| Compound | Space group | System | Method | Remark | Result | experimental value |
|---|---|---|---|---|---|---|
| La16IrSi11 | P-4, tetragonal | - | DFT-r2SCAN | - | computed band gap 0.00 eV | - |
| Sc8MgC5 | C2/m, monoclinic | - | DFT-r2SCAN | the magnetic order is undecided | largest atomic moment 0.05 μB; magnetisation 0.06 T; size of the spin polarisation at Fermi level 17 % | - |
| Zn4Ti5GeO16 | Cm | - | r2SCANh | - | energy of formation -2.63 eV/atom | - |
| GaZr4N3(10-10) slab | P63/mmc, hexagonal | - | DFT-r2SCAN | - | work function 3.02 eV | - |
| orthorhombic Sr2Ge | - | - | r2SCAN+rVV10 | - | volume 33.1 Å³/atom | volume = 33.67 Å³/atom (diffraction) |
| ordered Hf0.25Ti0.75C | Pm-3m, cubic | - | DFT-r2SCAN | - | net moment 0.00 μB/atom | - |
| ErFe2Co3 | P6/mmm | - | DFT-r2SCAN | - | spin polarisation of the current, negative for the minority spin 42 %; lowest plasma frequency of any direction 4.30 eV; highest plasma frequency of any direction 4.47 eV; resistivity times mean free path 14.5 10⁻¹⁶ Ω m²; resistivity times mean free path, along the best axis 12.0 10⁻¹⁶ Ω m²; resistivity times mean free path, along the worst axis 16.2 10⁻¹⁶ Ω m² | - |
| GaAl2Te3 | C2/m, monoclinic | - | DFT-r2SCAN | - | energy of the cheapest swap of two unlike atoms 0.01 eV | - |
| Cu3SbSe4 | I-42m, tetragonal | - | DFT-r2SCAN | - | energy of formation -0.24 eV/atom | formation enthalpy = -178.6 kJ/mol (298 K, EMF) |
| chalcopyrite AgGaSe2 | - | - | DFT-HSE06 | - | computed least direct gap 1.40 eV; computed band gap with spin-orbit coupling 1.35 eV | band gap = 1.8 eV (chalcopyrite, 298 K, direct) |
| ordered MgGeAs1.5P0.5 | C2, monoclinic | Al_i | r2SCAN, against HSE06's band edges | - | defect's donor level, below the conduction-band bottom 0.98 eV; defect's acceptor level, above the valence-band top 1.55 eV; defect's deepest level, from the nearer band edge 0.79 eV | - |
| Mn5Cd2Si | I4/mmm | - | DFT-r2SCAN | the magnetic order is undecided | net moment 0.34 μB/atom | - |